DFT results

A (011)-oriented surface of barium calcium uranium oxide Ba₂CaUO₆ (P2₁/c, No. 14) was studied in r2SCAN, where its specific surface energy equals 1.02 J/m^2.

a (100)-oriented rock-salt ThN surface (Fm3̄m, No. 225) was studied in r2SCAN, where its electron work function equals 2.23 eV. Experimentally, ThN (Fm-3m) has a work function of 3.1 eV.

Within r2SCAN, a (331̄)-oriented surface of magnesium zinc telluride Mg₂ZnTe₃ (Cc, No. 9) is found to have a specific surface energy of 0.36 J/m^2.

Within r2SCAN, intermetallic Ca₆RhPt (P3̄1c, No. 163) is found to have an unscreened plasma frequency ω_p from the r²SCAN functional of 2.38 eV, an electrical resistivity of a square nanowire 8 nm wide at 300 K (r2SCAN) of 68.8 μΩ cm, an electrical resistivity due to phonon scattering at 77 K, calculated with Ziman's formula and the r2SCAN functional of 5.25 μΩ cm, an electron momentum relaxation time at 300 K (Drude model) of 32.3 fs, a r2SCAN phonon-limited TCR at 300 K of 0.349 % per K and a resistivity anisotropy ρ_max/ρ_min (r2SCAN) of 1.11.

intermetallic Mn₂Pd₃ (I4/mmm, No. 139) was studied in r2SCAN, where its heat of formation equals -0.48 eV per atom.

Within HSE06, the tin telluride Sn₅Te₆ (C2/m, No. 12) is found to have a calculated energy gap of 0.00 eV.

Within r2SCAN, the mercury cadmium oxide HgCd₄O₅ (I4/m, No. 87) is found to have a magnetization M of 0.00 μ_B/atom.

intermetallic CaNiIn₄ (Cmcm, No. 63) was studied in r2SCAN, where its r2SCAN resistivity of a square wire of width 8 nm at 300 K, including any spin-orbit correction equals 23.3 μΩ cm, its Drude relaxation time at 300 K (r2SCAN, with any spin-orbit correction) equals 13.5 fs, its Ziman resistivity ρ_e-ph at T = 77 K (r²SCAN plus SOC correction, if any) equals 2.79 μΩ cm, its Drude plasma frequency from r2SCAN, SOC-corrected where applicable equals 5.10 eV, its d ln ρ_e-ph/dT at T = 300 K (r2SCAN, SOC-corrected where applicable) equals 0.347 % per K and its maximum-to-minimum directional resistivity ratio equals 2.21.

MgCaGeO₄ (Pnma, No. 62) was studied in Boltzmann equation in r2SCAN, where its relative coherence contribution to the lattice thermal conductivity at 300 K (BTE, r2SCAN) equals 5.49 %, its κ_ph anisotropy ratio (max/min, 300 K, r2SCAN-BTE) equals 1.57, its lowest directional κ_L at 300 K (r2SCAN) equals 5.09 W/(m K), its mean phonon Γ/ω at 300 K (r2SCAN BTE) equals 1.63 % and its direction-averaged lattice contribution to the thermal conductivity at 300 K from Boltzmann transport theory at the r2SCAN level equals 6.82 W/(m K).

Within r2SCAN's bands fitted to HSE06's (with spin-orbit coupling), SnBe₂SiP₄ (I4̄, No. 82) is found to have a HSE06+SOC band gap of the bands used of 1.60 eV.

the aluminum arsenide AlAs was studied in PBEsol, where its k²_max (thickness-shear mode) equals 0.1 %, its maximum e31,f equals 0.05 C/m² and its largest ratio of the squared effective piezoelectric coefficient e31,f to the absolute permittivity equals 0.0 GPa.

the mercury tungsten oxide Hg₃WO₆ (P1̄, No. 2) was studied in AMSET (on r2SCAN's bands), where its electron mobility in the photodiode equals 36.7 cm²/Vs and its μ_h (photodiode) equals 2.2 cm²/Vs.

Be2Ge2As3P (C2) was studied in Slack's formula on r2SCAN's elastic constants, where its κ_L (Slack, 300 K) equals 21.7 W/(m K).

Within DD-RSH-CAM with spin-orbit coupling, Ag₃SbS₄ (Pmn2₁, No. 31) is found to have a calculated lowest direct band-to-band transition energy minus band gap in DD-RSH-CAM of 0.00 eV.

Within the bands' velocities (r2SCAN, with PBEsol's spin-orbit correction), the hafnium zirconium nitride HfZr₂N (C222₁, No. 20) (spin-orbit: if heavy) is found to have a Drude plasma frequency from r2SCAN, SOC-corrected where applicable of 2.10 eV.

Within DD-r2SCANH with spin-orbit coupling, the barium calcium gallium oxide BaCaGa₄O₈ (P3̄1m, No. 162) is found to have a difference between the lowest direct and fundamental band gaps (E_dir − E_g) in DD-r2SCANH of 0.00 eV.

Ga₈O₁₈B₄ (Cm, No. 8) was studied in r2SCAN, where its density equals 4.35 g/cm3, its energy above the convex hull of competing phases equals 31 meV atom⁻¹ and its cohesion energy equals 5.51 eV per atom.

Within B3LYP, CdMg₂TeSe₂ (Cmc2₁, No. 36) is found to have a volume of 30.3 Å³ per atom.

CaBr₂·2H₂O (Pbcn, No. 60) was studied in r2SCAN+rVV10, where its density equals 2.73 g/cm3, its energy above the convex hull of competing phases equals 8 meV atom⁻¹ and its cohesion energy equals 3.74 eV per atom.

PrGeH (Cmcm, No. 63) (temperature: 300, mass of: H, mass: 16.0) was studied in Boltzmann equation in r2SCAN, with H's mass set to 16 (remark: without scattering by electrons; metallic, and in good metals electrons carry most of the heat; the lattice part leaves out scattering by electrons, so may be too high), where its average lattice thermal conductivity at 300 K (BTE, r2SCAN) with the atomic mass of one element changed equals 8.52 W/(m K), its lattice thermal conductivity along the most conductive direction at 300 K (BTE, r2SCAN, atomic mass of one element changed) equals 10.98 W/(m K), its r2SCAN BTE phonon thermal conductivity κ_ph in the direction of poorest heat conduction at 300 K, with one element assigned a different mass equals 5.62 W/(m K), its lattice thermal conductivity anisotropy κ_max/κ_min at 300 K with one element's mass changed (BTE, r2SCAN) equals 1.95, its direction-averaged κ_L at 300 K without isotope scattering (r2SCAN phonon BTE, modified atomic mass for one element) equals 8.70 W/(m K) and its lattice thermal conductivity along the a axis at 300 K from the Boltzmann transport equation in r2SCAN with the atomic mass of one element changed equals 8.96 W/(m K).

A (100)-oriented surface of scandium palladium silicide ScPdSi (Pnma, No. 62) was studied in r2SCAN, where its specific surface energy equals 1.73 J/m^2.

CuNiV4O12 (P-1) was studied in r2SCAN+U, where its density equals 4.30 g/cm3 and its energy above the convex hull of competing phases equals 10 meV atom⁻¹.

Within r2SCAN, α-Co (P6₃/mmc, No. 194) is found to have a magnetization M of 1.75 μ_B/atom. Measurements on it find a saturation moment per atom of 1.72 μB (single crystal, Magnetization curves down to 2.4 K).

Within r2SCAN, the (301) surface of Pd8Te (I4/mmm) is found to have an electron work function of 5.01 eV.

intermetallic Ti₂VPd (Fm3̄m, No. 225) was studied in G0W0 from r2SCAN, where its G0W0 quasiparticle lifetime of electrons 2 eV above the Fermi level equals 3.6 fs, its single-shot GW inelastic MFP of excited electrons at 2 eV equals 0.8 nm, its single-shot GW inelastic MFP of excited electrons at 5 eV equals 0.6 nm, its G0W0 hole lifetime at 2 eV equals 3.1 fs and its hole IMFP at 2 eV (G0W0) equals 0.9 nm.

CuMn4GaS8 (F-43m) (temperature: 300) was studied in Boltzmann equation in PET-OMat, on a structure that the potential relaxed and DFT didn't, where its direction-averaged lattice thermal conductivity at 300 K from the phonon BTE with a machine-learning interatomic potential equals 9.50 W/(m K), its phonon thermal conductivity in the direction of highest conductivity at 300 K from Boltzmann transport calculations with an ML potential equals 9.50 W/(m K), its κ_L along the lowest-κ direction at 300 K (MLIP, BTE) equals 9.50 W/(m K), its max-to-min anisotropy ratio of the phonon thermal conductivity at 300 K from BTE calculations with a machine-learned force field equals 1.00, its mean lattice contribution to the thermal conductivity at 300 K with all elements monoisotopic (Boltzmann equation, machine-learnt potential) equals 9.54 W/(m K) and its average phonon linewidth as a percentage of frequency at 300 K from a BTE calculation with a machine learning potential (MLP) equals 1.10 %.

intermetallic Li₂AgIn (F4̄3m, No. 216) was studied in r2SCAN, from the optical spectrum, where its Drude plasma frequency equals 7.53 eV.

the copper gallium telluride CuGa₅Te₈ (P4̄2m, No. 111) was studied in HSE06, where its calculated smallest valence-to-conduction band separation at the same k-point equals 1.00 eV.

the magnesium niobium nitride Mg₂NbN₃ (C2/c, No. 15) was studied in Boltzmann equation in r2SCAN, where its direction-averaged lattice contribution to the thermal conductivity at 300 K from Boltzmann transport theory at the r2SCAN level equals 19.96 W/(m K), its minimum over directions of the lattice thermal conductivity κ_l at 300 K from r2SCAN Boltzmann transport equals 13.96 W/(m K), its κ_ph anisotropy ratio (max/min, 300 K, r2SCAN-BTE) equals 2.29, its mean phonon Γ/ω at 300 K (r2SCAN BTE) equals 1.34 % and its relative coherence contribution to the lattice thermal conductivity at 300 K (BTE, r2SCAN) equals 2.10 %.

Within r2SCAN, the barium zinc oxide BaZn₂O₃ (Pna2₁, No. 33) is found to have a bulk elastic modulus of 91 GPa.

ZnScGaO4 (R3m) was studied in r2SCAN (remark: without LO-TO splitting), where its highest Γ-point phonon frequency equals 665 1/cm.

The (112) surface of CrB-type HfAl (Cmcm) was studied in r2SCAN, where its electron work function equals 4.01 eV.